Simulation summary

Crystal & Space group & System & Theory & Remark & Workfunction [eV] & experiment \\
\hline
rhombohedral C & R$\bar{3}$m, No. 166 & 2D sheet, 2 layers & DFT (LDA) & doubtful & 4.49 & C (graphene, P63/mmc): work function = 4.34 eV (monolayer, film) \\
L21 ScCu$_2$In(110) surface & - & 6.8 Å film & DFT (r2SCAN) & - & 4.23 & - \\
monoclinic CoCu(001) surface & P2/m, No. 10 & 12.1 Å film & DFT-PBE & - & 4.90 & - \\
tetragonal Ag$_2$NiSn(100) surface & P4/nmm, No. 129 & 8.4 Å film & DFT (r2SCAN) & - & 4.41 & - \\
Sc$_2$SeTe$_2$ & - & Ge-on-Sc substitution (Ge$_\text{Sc}$) (3-fold site) in a sheet, 12.5% Ge & DFT-PBE & doubtful & 5.81 & - \\
orthorhombic TiCoCu$_2$(110) surface & Pmmm, No. 47 & 4.3 Å film & revPBE & doubtful & 4.18 & - \\
rhombohedral FePd(10$\bar{1}$0) surface & R$\bar{3}$m, No. 166 & 6.3 Å film & DFT-PBE & - & 4.71 & - \\
YCu & - & (110) surface slab, about 7 Å thick, with Sc for the outermost Y & DFT (LDA) & - & 3.67 & - \\
orthorhombic TaVP$_2$(100) surface & Imm2, No. 44 & 8.0 Å film & DFT-PBE & - & 4.70 & - \\
B2 YRh & Pm-3m & (110) surface, 14.4 Å film & DFT-PBEsol & - & 3.63 & - \\
orthorhombic FeB(001) surface & Pnma, No. 62 & 7.9 Å film & DFT-PBE & - & 4.73 & FeB (Pnma): work function = 3.6 eV \\
orthorhombic TiB(001) surface & Pnma, No. 62 & 6.9 Å film & DFT-PBE & - & 3.63 & - \\
CoCuSbAs & P3m1 & (11-20) surface, 3.8 Å film & DFT-PBE & - & 4.30 & - \\
cubic W(111) surface & Im$\bar{3}$m, No. 229 & 10.9 Å film & DFT-PBEsol & - & 4.25 & work function = 4.3 eV (single crystal, (111) face, thermionic emission) \\
orthorhombic Ti$_3$MoCo$_2$(110) surface & Fmm2, No. 42 & 4.3 Å film & DFT-PBE & - & 3.57 & - \\
Hf5NbN6 & C2/m & (100) surface, 4.7 Å film & DFT-PBE & - & 3.24 & - \\
monoclinic NiAgAl$_2$(010) surface & C2/m, No. 12 & 4.3 Å film & vdW-DF & - & 4.13 & - \\
TiNbSiGe & Cm & (010) surface, 7.2 Å film & DFT-PBE & - & 4.16 & - \\
Ta2VC3 & I4/mmm & (110) surface, 6.6 Å film & DFT (LDA) & - & 3.91 & - \\
LiAu$_3$ & - & (111) surface slab, about 9 Å thick, with Pd for the outermost Au & DFT-PBEsol & - & 4.67 & - \\
CuAu-type NaBi(110) surface & - & 12.2 Å film & DFT-PBE & - & 3.53 & - \\
NiAl & - & (110) surface slab, about 12 Å thick, with Fe for the outermost Al & vdW-DF & - & 4.42 & - \\
hexagonal Ni$_2$P(10$\bar{1}$0) surface & - & 15.1 Å film & DFT-PBEsol & - & 5.05 & - \\
orthorhombic Nb$_2$CN(100) surface & Imm2, No. 44 & 6.0 Å film & DFT-PBE & - & 3.97 & - \\
orthorhombic AuGa(001) surface & Pnma, No. 62 & 16.1 Å film & DFT-PBE & - & 4.10 & - \\
monoclinic RuCoSi$_2$(001) surface & P2$_1$, No. 4 & 4.6 Å film & DFT-PBEsol & - & 4.66 & - \\
Ag$_2$CuAl$_2$ & - & (001) surface slab, about 9 Å thick ({110} on the underlying tetragonal axes) & DFT-PBEsol & - & 4.25 & - \\
MnCoAl$_2$ & - & (110) surface slab, about 8 Å thick, with Ga for the outermost Al & DFT (r2SCAN) & doubtful & 4.70 & - \\
monoclinic FeTi$_2$S$_4$(110) surface & C2/m, No. 12 & 9.5 Å film & DFT (LDA) & doubtful & 5.02 & - \\
orthorhombic TiTaAl$_4$(010) surface & Amm2, No. 38 & 5.8 Å film & DFT (r2SCAN) & - & 4.31 & - \\
trigonal NiCdSn$_2$(10$\bar{1}$0) surface & P$\bar{3}$m1, No. 164 & 7.3 Å film & DFT-PBE & - & 4.15 & - \\
face-centered cubic Pd(110) surface & - & 9.6 Å film & DFT-PBEsol & - & 5.00 & work function = 5.2 eV ((110) face) \\